Computed values

Task: estimate the PBE+D3(BJ) result for CdI2-type platinum diselenide (-1.5% biaxial strain in the (0001) plane).
Answer: volume 19.6 Å³/atom
In experiments on unstrained PtSe2 (P-3m1), the volume is 20.18 Å³/atom (diffraction).

Task: estimate the DFT-PBE result for Ba₃SnTi₂O₉ in P4/mmm (at 8 GPa).
Answer: volume 13.0 Å³/atom

Q: What does rigid-ion Morse (force field) give for cubic perovskite STO (-1.2% biaxial strain in the (110) plane)?
A: The volume is 11.9 Å³/atom.
In experiments on unstrained SrTiO3 (Pm-3m), the volume is 11.85 Å³/atom (diffraction).

Q: What does GFN1-xTB (tight binding) give for InP in R-3m?
A: The volume is 27.7 Å³/atom.
In experiments on InP (F-43m), the volume is 25.41 Å³/atom (diffraction).